Relaxed structures from a DFT study of interstitial Ta in Y3Al5O12 (Ia-3d)

They can include metastable forms and reference structures, such as a clean host or a free molecule. Learned potentials proposed many of the starting structures, and made any amorphous part.

A periodic cell (Al20O48TaY12, atomic moments summing to 0.6 μB), relaxed in r2SCAN:
81
Lattice="6.0052 6.0052 -6.0052 6.0052 6.0052 6.0052 6.0052 -6.0052 -6.0052" pbc="T T T"
O 11.564 0.644 -10.257
Al 10.425 0.043 -9.04
O 13.13 2.443 -8.729
O 9.329 1.272 -8.425
Al 11.949 3.021 -7.593
O 8.41 3.45 -7.211
O 12.72 4.215 -6.618
O 7.904 -0.299 -6.528
O 6.539 -4.154 -6.402
O 11.363 1.841 -6.423
Y 9.065 1.595 -6.05
Al 9.078 -1.456 -6.014
Al 11.931 0.04 -6.048
Y 14.986 4.541 -6.023
Al 8.994 4.589 -5.949
Al 6.353 0.247 -5.782
O 7.667 5.674 -5.519
O 13.809 6.445 -5.515
O 10.243 -0.306 -5.383
O 6.779 1.955 -5.411
O 8.311 -2.503 -4.856
O 14.412 2.627 -4.835
O 9.625 3.409 -4.757
Y 5.958 -2.951 -4.557
Y 12.068 2.966 -4.557
O 11.956 5.147 -4.597
Al 5.98 3.147 -4.458
O 12.375 0.621 -4.262
O 6.328 -0.528 -4.18
Ta 10.393 6.025 -3.85
O 9.093 7.454 -3.783
O 15.331 4.821 -3.654
O 8.641 1.273 -3.588
O 4.755 2.42 -3.413
O 13.231 8.512 -3.399
O 7.178 3.71 -3.309
Al 8.915 -2.886 -3.05
Y 4.448 0.014 -2.967
Y 10.492 0.035 -3.041
Al 7.509 0.079 -3.004
Al 8.975 3.028 -2.98
Al 15.005 3.05 -3.048
Y 7.438 6.056 -3.038
Y 13.348 6.061 -3.045
O 4.735 -2.349 -2.699
O 10.779 2.428 -2.654
O 13.266 3.582 -2.653
O 8.622 -1.142 -2.448
O 2.605 1.25 -2.436
O 9.253 4.807 -2.228
O 6.351 0.706 -1.848
O 5.54 5.434 -1.807
Al 12.015 3.041 -1.577
Y 5.942 3.013 -1.508
Al 10.722 5.663 -1.514
Y 12.021 9.094 -1.495
O 11.99 6.899 -1.408
O 9.531 8.691 -1.287
O 8.343 2.653 -1.21
O 3.633 3.397 -1.228
O 4.212 -0.37 -0.743
O 10.213 0.402 -0.662
O 7.663 6.414 -0.626
O 11.437 4.331 -0.494
Al 6.108 -0.044 -0.202
Y 2.861 1.56 -0.089
Al 8.912 7.547 -0.116
Al 11.942 0.046 -0.04
Al 9.035 1.539 -0.041
Y 8.688 4.466 0.12
O 10.154 6.314 0.246
O 5.299 1.66 0.449
O 6.469 4.176 0.365
O 11.341 10.264 0.351
O 9.605 2.685 1.177
Al 5.908 2.932 1.535
O 8.602 4.849 2.373
O 4.735 3.655 2.621
Al 8.98 3.033 3.008
Al 7.466 6.05 2.986
O 6.33 5.456 4.177
